1T-LiSe2Ti (No. 164) | r²SCAN+rVV10 | formation energy: -1.43 eV per atom
orthorhombic Li2S3Si (No. 36) | perturbation theory (r²SCAN) | electronic permittivity, as AMSET was given it: 4.1
L10 MnPd (P4/mmm) | PBEsol, at 300 K with vibrations | volume at 300 K with vibrations by PBEsol: 13.99 Å³ per atom [experimental value: volume = 14.84 Å³/atom (diffraction)]
rhombohedral Ca2GeRh3 (No. 166), (20-25) surface plane | r2SCAN meta-GGA | surface energy: 1.36 J/m²
rhombohedral C2CdO6Rb2 (No. 166), start: r²SCAN | GW (G0W0 from r²SCAN) | theoretical band gap: 6.03 eV
cubic Cu4InY (No. 216), (100) surface plane | r2SCAN meta-GGA | surface energy: 1.58 J/m²
orthorhombic Li2O2Pt (No. 71) | HSE06 hybrid DFT | volume: 10.4 Å³ per atom
tetragonal ordered Mg0.2Zn0.8Te (No. 82) | G0W0 from r²SCAN (with r²SCAN's spin-orbit coupling added) | theoretical least direct gap by G0W0 with spin-orbit coupling: 2.48 eV | theoretical excess of the least direct gap over the band gap by G0W0 with spin-orbit coupling: 0.00 eV